{"compound": "LiHgAl3Si3O12", "space_group": "P-3", "method": "DFT (r2SCAN)", "shear modulus [GPa]": 21, "elastic modulus (E) [GPa]": 59}
{"compound": "Cu2InGaTe2Se2", "space_group": "C2", "method": "hybrid DFT (HSE06)", "theoretical direct gap Eg^dir [eV]": 0.98, "theoretical band gap in the presence of spin-orbit coupling [eV]": 0.81}
{"compound": "RhHg2", "space_group": "P4/mmm", "system": "(1 0 1) face", "method": "r²SCAN+rVV10", "surface energy σ [J m-2]": 1.31}
{"compound": "MnIrB2", "space_group": "Amm2", "method": "DFT (r2SCAN)", "shear modulus [GPa]": 114, "elastic modulus (E) [GPa]": 298}
{"compound": "Co4Ge", "space_group": "R-3m", "system": "(01-15) face", "method": "DFT (r2SCAN)", "surface energy σ [J m-2]": 1.76}
{"compound": "Ba2CaB2N4", "space_group": "R-3m", "system": "(01-12) face", "method": "DFT (r2SCAN)", "remark": "may be polar", "surface energy σ [J m-2]": 1.04}
{"compound": "TiCd3", "space_group": "P-6m2", "system": "(0001) face", "method": "r²SCAN+rVV10", "surface energy σ [J m-2]": 0.96}
{"compound": "Y2GeS4", "space_group": "Fd-3m", "method": "r²SCAN+rVV10", "ρ [g cm⁻³]": 3.55, "formation energy ΔEcp relative to the most competing phases [meV per atom]": 107, "atomisation energy per atom [eV atom⁻¹]": 5.28}
{"compound": "La8Ni3CoO16", "space_group": "C2/m", "method": "DFT (r2SCAN)", "volume [Å^3/atom]": 13.6}
{"compound": "CaTc2O8", "space_group": "P-3m1", "method": "DFT (r2SCAN)", "magnetic moment [μB per atom]": 0.00}
{"compound": "Li2BaSrGa2N4", "space_group": "P21/c", "method": "an estimate of Ce³⁺'s light (r²SCAN+U ΔSCF and a learned potential's force constants, scaled to measurement)", "estimated Ce³⁺ 5d–4f photoluminescence (PL) energy [eV]": 1.92}
{"compound": "NbBe3", "space_group": "R-3m", "method": "r²SCAN+rVV10", "formation energy [eV atom⁻¹]": -0.26}
{"compound": "SiC", "space_group": "R-3m", "lab value": "SiC (cubic, F-43m): smallest direct gap = 6.0 eV (300 K)", "method": "hybrid DFT (HSE06)", "theoretical direct gap Eg^dir [eV]": 4.10}
{"compound": "CeCu4Cd", "space_group": "F-43m", "system": "(1 1 1) face", "method": "DFT (r2SCAN)", "r2SCAN molecular adsorption energy of CH4 [eV]": -0.32}
{"compound": "K3NaIr8Zn4Ge8", "space_group": "P4mm", "method": "r²SCAN+rVV10", "bulk elastic modulus [GPa]": 51}
{"compound": "Ni(BF4)F2", "space_group": "C2/m", "method": "r²SCAN+rVV10", "formation energy [eV atom⁻¹]": -2.46}
{"compound": "Pd4HgSb12", "space_group": "Im-3", "system": "(3 1 0) face", "method": "r²SCAN+rVV10", "surface energy σ [J m-2]": 0.73}
{"compound": "InGaAs2", "space_group": "I-42d", "method": "r²SCANh", "volume [Å^3/atom]": 25.2}
{"compound": "Mg6Hf9N16", "space_group": "P2", "method": "hybrid DFT (HSE06)", "theoretical band gap Eg [eV]": 1.58}
{"compound": "IrPd2BiSbTe", "space_group": "Pnma", "method": "DFT (PBEsol)", "volume [Å^3/atom]": 20.8}
{"compound": "Y2Ni2Sn", "space_group": "Immm", "system": "(112) surface", "method": "DFT (r2SCAN)", "r2SCAN molecular adsorption energy of CH4 [eV]": -0.22}
{"compound": "Pb2Ta2O7", "space_group": "R-3m", "system": "(0001) face", "method": "DFT (r2SCAN)", "E_vac − E_VBM [eV]": 4.93}
{"compound": "CaGaB3O7", "space_group": "Cmme", "method": "hybrid DFT (HSE06)", "formation energy [eV atom⁻¹]": -2.59}
{"compound": "CaZr3C2N2", "space_group": "R-3m", "system": "(01-18) face", "method": "DFT (r2SCAN)", "work function φ [eV]": 3.24}